Calculated properties

Calculations on AlU3O6(OH)6 [R-3] with r2SCAN+U yield a ΔHf of -2.46 eV per atom.

Calculations on matlockite-type PbIF with HSE06 hybrid DFT yield an atomic volume of 29.1 Å³ per atom. Measurements on it find a volume of 26.33 Å³/atom (293 K, diffraction).

Calculations on NbCrB4 [P6/mmm] with r2SCAN meta-GGA yield a D_calc of 6.04 g/cc, a formation energy with respect to competing phases of -22 meV atom⁻¹, an atomization energy per atom of 6.36 eV per atom and an electronic density of states at the Fermi level N(EF) of 0.25 per eV per atom.

Calculations on BaCdSiS4 [I-4] with r2SCAN meta-GGA yield a magnetic moment per atom of 0.00 Bohr magnetons per atom.

With r2SCAN+rVV10, we obtain for K2IrBr6 [I4/m] a D_calc of 4.76 g/cc, a formation energy with respect to competing phases of -28 meV atom⁻¹ and an atomization energy per atom of 3.13 eV per atom.

Calculations on Hf2N2S [P-3m1] with r2SCAN, on the structure from HSE06, of the electrons alone, at long wavelengths yield a n_r2SCAN of 2.814 and a birefringence calculated with r²SCAN of 0.024.

Calculations on zircon-type CeSiO4 with r2SCAN+U yield an atomic volume of 12.7 Å³ per atom. Experimentally, it has a volume of 12.49 Å³/atom (diffraction).

Calculations on RbI3 [Pnma] with r2SCAN+rVV10 yield a D_calc of 4.52 g/cc, a formation energy with respect to competing phases of -19 meV atom⁻¹ and an atomization energy per atom of 2.20 eV per atom.

With r2SCAN meta-GGA, we obtain for Ta5Zn18 [P-3m1] an atomic volume of 15.2 Å³ per atom.

Calculations on Sc2InAl [Fm-3m] with r2SCAN meta-GGA yield a D_calc of 4.62 g/cc, an atomization energy per atom of 3.97 eV per atom and an electronic density of states at the Fermi level N(EF) of 0.46 per eV per atom.

With HSE06 hybrid DFT, we obtain for cotunnite-type CaCl2 [Pnma] a calculated E_gap of 6.56 eV. In experiments on CaCl2 (Pnnm), the band gap is 10.5 eV (single crystal, XPS and quantum yield).

With r2SCAN meta-GGA, we obtain for La2Pd2Pb [P4/mbm] a ΔHf of -0.91 eV per atom.

With HSE06 hybrid DFT, we obtain for Ag2ZrSe3 [C2/m] a calculated E_gap of 1.11 eV.

Calculations on BeSiN2 [P-4m2] with DFT (PBE) yield a D_calc of 3.21 g/cc and an atomization energy per atom of 5.90 eV per atom. In experiments on BeSiN2 (wurtzite, P63mc), the density is 3.24 g/cm³ (calculated from lattice parameters, X-ray).

Calculations on MnPtGe2O6 [Cmmm] with r2SCAN meta-GGA yield a maximum local magnetic moment of 4.30 μ_B, a Js of 0.00 T, a magnitude of the spin polarization at the Fermi level of 0.0 % and an energy advantage of parallel spin alignment over the best alternative arrangement of -53 meV per magnetic atom.

With r2SCAN+D4, we obtain for C2S4F2 [P-1] an atomic volume of 19.2 Å³ per atom.